ZrTiAs2 (space group P63mc), (11-20) surface, 7.4 Å film
functional: r2SCAN
calculated band gap: 0.00 eV

indium monobismuthide (InBi), (010) surface slab, slab thickness of about 8 Å, indexed in the ordered cell, In atoms nearest the surface replaced with Al
functional: HSE06
calculated band gap: 0.00 eV

indium(II) sulfide (InS) (space group C2/m)
functional: HSE06+D3(BJ)
calculated band gap: 1.64 eV
expt.: InS (Pnnm): band gap = 1.9 eV (single crystal, 300 K, optical measurements)

Cu₂HgGeS₃Te (0 1 0) surface (space group Cm), d_slab = 7.9 Å
functional: HISS+SOC
calculated band gap: 2.47 eV

LiH₂N (space group C2/c), ultrathin sheet, thickness of 3 layers
functional: MVS
calculated band gap: 3.59 eV

aluminum gallium sulfide (Al₂GaS₃) (space group C2/m)
functional: TPSSh
calculated band gap: 2.45 eV

CoNi3 (space group P-6m2), (11-20) surface, 4.9 Å film
functional: HSEsol
calculated band gap: 0.00 eV

intermetallic Mg₄La₂AuAg (1 1 0) surface (space group Amm2), d_slab = 8.0 Å
functional: WC
calculated band gap: 0.00 eV

ZrSiS₄ (space group P2/m)
functional: MGGAC
calculated band gap: 0.26 eV

intermetallic Y₂Ni₂Sn, (100) surface slab, slab thickness of about 7 Å, indexed in the ordered cell, Ni atoms nearest the surface replaced with Pt
functional: PBEsol+DMFT
calculated band gap: 0.00 eV

intermetallic Sr₄Ca₃Zn₂ (0 1 0) surface (space group C2/m), d_slab = 8.5 Å
functional: HSE06
calculated band gap: 0.00 eV

intermetallic SrCa₃Zn₂ (1 1 0) surface (space group P4mm), d_slab = 5.3 Å
functional: HSE06
calculated band gap: 0.00 eV

barium tin oxide (Ba₂Sn₃O₈) (space group C2/m)
functional: optPBE-vdW
calculated band gap: 2.36 eV

barium calcium cadmium arsenide (BaCaCdAs₂) (space group Cmc2₁), (1 0 0) slab, d_slab = 4.4 Å
functional: HISS
calculated band gap: 1.34 eV

intermetallic Ag₃CuAl₃ (1 1 0) surface (space group I4mm), d_slab = 8.4 Å
functional: r²SCAN+rVV10
calculated band gap: 0.00 eV

silver copper tin selenide (Ag₂CuSnSe₄) (space group I-42m), (1 0 0) slab, d_slab = 8.5 Å
functional: r2SCAN
calculated band gap: 0.00 eV

titanium tantalum germanide (TiTaGe) (space group I4/mmm), (0 0 1) slab, d_slab = 21.2 Å
functional: r2SCAN
calculated band gap: 0.00 eV

InAlGa₄PAs₅ (space group Cm)
functional: PBE0@PBE
calculated band gap: 1.93 eV

scandium gallium nitride (Sc₅Ga₂N₇) (space group C2/m)
functional: GW (G0W0@r²SCAN)
calculated band gap: 1.69 eV

PtNiO2, (11-20) film, about 7 Å thick (on the ordered crystal's own axes)
functional: HSE06
remark: not the ground state
calculated band gap: 0.00 eV

titanium molybdenum sulfide (Ti₂Mo₃S₁₀) (space group Cm)
functional: HSE06+D3(BJ)
calculated band gap: 0.00 eV

intermetallic Ru₃CuAl₂ (10-10) surface (space group P-3m1), d_slab = 3.6 Å
functional: HSE06
calculated band gap: 0.00 eV

calcium tin sulfide (CaSnS₂) (space group P4/mmm)
functional: vdW-DF2
calculated band gap: 0.33 eV

intermetallic TiIrAl₂ (space group I-4m2)
functional: HSE06
calculated band gap: 0.00 eV